Computed values

* Au5La [P4/mmm, #123]: optB88-vdW volume per atom 21.0 A^3/atom
* RhKCs2Cl6 [Fm-3m, #225]: GGA-PBEsol volume per atom 29.1 A^3/atom
* Ti5MoN6 [P4/mmm, #123]: r²SCAN volume per atom 9.6 A^3/atom
* BiGa2Rh4Nb4Sb [I-4, #82]: GGA-PBEsol volume per atom 18.5 A^3/atom
* LuGaAl2S6 [R3m]: DFT-LDA volume per atom 20.1 A^3/atom
* NbW4Mo [C2/m], +1.5% uniaxial strain along [010]: vdW-DF2 volume per atom 17.4 A^3/atom
* LaHfSbO6 [P312]: r²SCAN volume per atom 14.4 A^3/atom
* Ca5SrTe6 [C2/m, #12]: HSE12+SOC volume per atom 33.3 A^3/atom
* TiNiGe [Pnma], +0.75% biaxial strain in the (001) plane: r²SCAN volume per atom 13.8 A^3/atom
* Al3Pt4La [R-3m, #166], +1.5% biaxial strain parallel to (11-20): HSE volume per atom 17.9 A^3/atom
* Co6Zn3Si2Ge [Cmmm], -1% biaxial strain in the (001) plane: SevenNet-0 (machine-learned potential) volume per atom 11.5 A^3/atom
* α-HgS: DFT-LDA volume per atom 21.9 A^3/atom; vs measured: volume = 23.55 Å³/atom (diffraction)
* K2MgC2O6 [R-3m]: GGA-PBEsol volume per atom 12.0 A^3/atom
* Ba2Zn2Al [Immm]: r²SCAN volume per atom 30.3 A^3/atom
* GaAlIn2Se4 [I-42m, #121]: r²SCAN volume per atom 26.1 A^3/atom
* CsIF6 [R-3, #148]: PET-MAD-S 1.6 (machine-learned potential) volume per atom 18.8 A^3/atom
* Al3PtRu2 [P4/mmm, #123]: WC volume per atom 13.6 A^3/atom
* MoSi3C4 [Cm, #8]: GFN1-xTB (tight binding) volume per atom 12.0 A^3/atom
* CoCu8 [I4/mmm]: GGA-PBEsol volume per atom 11.2 A^3/atom
* MgRbAsCl6 [P312, #149]: r²SCAN volume per atom 30.0 A^3/atom
* SnC7 [P-43m, #215]: AM05+SOC volume per atom 8.0 A^3/atom
* cubic BAs [F-43m], +1.5% uniaxial strain along [001]: GFN1-xTB (tight binding) volume per atom 13.2 A^3/atom; vs measured: unstrained BAs (F-43m): volume = 13.63 Å³/atom (diffraction)
* CaZrO3 [R-3c]: MACE-MPA-0 (machine-learned potential) volume per atom 13.6 A^3/atom; vs measured: CaZrO3 (Pm-3m): volume = 12.99 Å³/atom (diffraction)
* ZnLiRbF6 [P312, #149], -0.75% uniaxial strain parallel to [0001]: PET-OMAD-S (machine-learned potential) volume per atom 15.5 A^3/atom
* GaZnHf4N2 [P-6m2, #187]: WC volume per atom 15.2 A^3/atom
* La2Au4Zn2GaSn [C222]: r²SCAN volume per atom 21.8 A^3/atom
* GeSi5 [Imm2]: r²SCAN volume per atom 20.5 A^3/atom
* PtSi [P4/nmm, #129]: DFT-LDA volume per atom 14.1 A^3/atom; vs measured: PtSi (Pnma): volume = 14.79 Å³/atom (diffraction)
* Be2MgP2 [P-3m1, #164]: B1WC volume per atom 14.0 A^3/atom
* CuAu2PSe4 [I-4, #82]: r²SCAN volume per atom 23.0 A^3/atom
* Sb2Se3 [Fdd2]: TPSS volume per atom 31.8 A^3/atom; vs measured: Sb2Se3 (Pnma): volume = 26.92 Å³/atom (diffraction)
* LiBSe2 [I-42d], at 1.5 GPa: GGA-PBEsol volume per atom 17.0 A^3/atom